| compound | symmetry | case | functional | remark | enthalpy of formation [eV per atom] | expt. |
|---|---|---|---|---|---|---|
| monoclinic CaMg5GaSn | C2/c, #15 | - | PBEsol | - | -0.21 | - |
| tetragonal Sc2Ti2BiSb | I4mm, #107 | - | TPSS | doubtful: it includes the strain energy of another functional's geometry | -0.59 | - |
| orthorhombic BaSrCdLaTe4 | Imma, #74 | Imma configuration, 50% heteroatomic pairs | r2SCAN | - | -1.54 | - |
| tetragonal Ti4Pd4Cu4Ga2AlIn | I-42m, #121 | - | SOGGA11 | - | -0.47 | - |
| Ti5Ir3Ga2 | P3m1 | - | OFR2 | doubtful: it includes the strain energy of another functional's geometry | -0.35 | - |
| tetragonal EuAgAl3 | I4mm, #107 | - | PBEsol | - | -0.36 | - |
| 2H-tantalum disulfide | P63/mmc, #194 | - | rev-vdW-DF2 | - | -1.21 | formation enthalpy = -354 kJ/mol (powder, Kubaschewski's thermochemical tables) |
| monoclinic PbSnCdSe3 | P21/m, #11 | - | SevenNet-0 (machine-learned potential) | - | -0.48 | - |
| CeAg3Sb2 | P-3m1 | - | HSE06 | doubtful: it includes the strain energy of another functional's geometry | -0.63 | - |
| tetragonal CuGaSnSe4 | I-4, #82 | - | HSE06 | - | -0.53 | - |
| trigonal Ta3Zr2CN4 | P3m1, #156 | - | r2SCAN+SOC | - | -1.16 | - |
| Ba2Pd3Bi3 | Immm | - | HSE06 | - | -0.84 | - |